Task: estimate the sX-LDA result for CsKNa2Te2 (space group P-3m1).
Answer: calculated min. direct gap 2.159 eV

Q: What does HLE17 give for an isolated sheet of RhPCl$_{2}$ (space group P3m1, #156) (2 layers)?
A: The calculated min. direct gap is 1.471 eV.

Task: estimate the HISS result for the (010) surface of Hf2N2O (space group P21/m) (5.1 Å film).
Answer: calculated min. direct gap 2.915 eV

Q: What does HSEsol give for the (11$\bar{2}$0) surface of MgCN$_{2}$ (magnesium cyanamide) (space group P6$_{3}$/mmc, #194) (4.9 Å film)?
A: The calculated min. direct gap is 4.026 eV.

Q: What does HSEsol+SOC give for CaTi$_{2}$WO$_{8}$ (space group C2/m, #12)?
A: The calculated min. direct gap is 3.662 eV.

Task: estimate the HSE result for a slab cut parallel to the (11$\bar{2}$0) plane of MgZn$_{3}$Te$_{4}$ (about 11 Å thick).
Answer: calculated min. direct gap 2.977 eV

Task: estimate the GGA-PBEsol result for the (11$\bar{2}$0) surface of ScIn$_{2}$N$_{3}$ (space group P3m1, #156) (5.2 Å film).
Answer: calculated min. direct gap 0.707 eV

Q: What does PBEsol+D3(BJ) give for a sheet of Pb2CdI6 (space group P-31m) (2 layers)?
A: The calculated min. direct gap is 2.514 eV.

Task: estimate the HSE06+D3(BJ) result for Zr$_{2}$Pt$_{3}$Se$_{10}$ (space group C2/m, #12).
Answer: calculated min. direct gap 1.090 eV and reciprocal of the direction-averaged inverse hole effective mass 0.789 m_e

Task: estimate the HSE result for the (100) surface of ZnGeO3 (space group Pnma) (7.6 Å film).
Answer: calculated min. direct gap 3.321 eV

Task: estimate the HISS+SOC result for the (010) surface of Pb$_{5}$Se$_{3}$Te$_{2}$ (space group Immm, #71) (9.4 Å film).
Answer: calculated min. direct gap 0.414 eV

Task: estimate the LDA result for the (010) surface of GaAl$_{2}$B$_{2}$N$_{5}$ (space group Imm2, #44) (21.4 Å film).
Answer: calculated min. direct gap 2.212 eV

Q: What does HSE give for the (010) surface of Li$_{2}$TlCl$_{3}$ (space group Immm, #71) (7.7 Å film)?
A: The calculated min. direct gap is 4.446 eV.

In the lab, In0.8Ga0.2As (alloy, zinc blende, F-43m) shows a band gap of 0.51 eV (film, 300 K, photoluminescence).
Q: What does HISS give for In$_{4}$GaAs$_{5}$ (space group I$\bar{4}$m2, #119)?
A: The calculated min. direct gap is 0.752 eV and the reciprocal of the direction-averaged inverse hole effective mass is 0.105 m_e.

Q: What does r2SCAN+D3(BJ) give for a sheet of PdSe6I2 (space group P-1) (1 layer)?
A: The calculated min. direct gap is 1.381 eV.

Q: What does sX-LDA give for LiScI$_{4}$ (space group C2/m, #12)?
A: The calculated min. direct gap is 2.344 eV.

Q: What does HISS give for the (010) surface of KZrSe2F (space group P21/m) (3.8 Å film)?
A: The calculated min. direct gap is 3.236 eV.

Q: What does HSE give for the (010) surface of In2TeMoO8 (space group Cmmm) (3.5 Å film) (remark: doubtful: the cell's symmetry or starting geometry may have kept it from a lower structure)?
A: The calculated min. direct gap is 0.398 eV.

When bulk Cd2ZnSe3 (alloy, P63mc) is measured, the band gap is 1.99 eV (295 K, photoluminescence).
Task: estimate the HSE result for the (11$\bar{2}$0) surface of Cd$_{2}$ZnSe$_{3}$ (space group P3m1, #156) (6.3 Å film).
Answer: calculated min. direct gap 2.467 eV

Task: estimate the vdW-DF2 result for MgCd5Te6 (space group Cm).
Answer: calculated min. direct gap 0.707 eV

Q: What does HSE give for the (010) surface of Li2TaO3 (space group C2/m) (4.4 Å film)?
A: The calculated min. direct gap is 3.341 eV.

Task: estimate the HSE06+D3 result for an isolated sheet of In$_{2}$SeS (space group P6$_{3}$mc, #186) (4 layers).
Answer: calculated min. direct gap 1.762 eV

Experimentally, bulk CrSi2 (P6222) has a smallest direct gap of 0.67 eV (optical absorption).
Q: What does HSE give for the (0001) surface of C40 chromium disilicide (10.5 Å film)?
A: The calculated min. direct gap is 0.450 eV.

Task: estimate the HSEsol result for the (100) surface of Ba$_{2}$Ca$_{2}$SbBiS (space group I4mm, #107) (5.2 Å film).
Answer: calculated min. direct gap 1.686 eV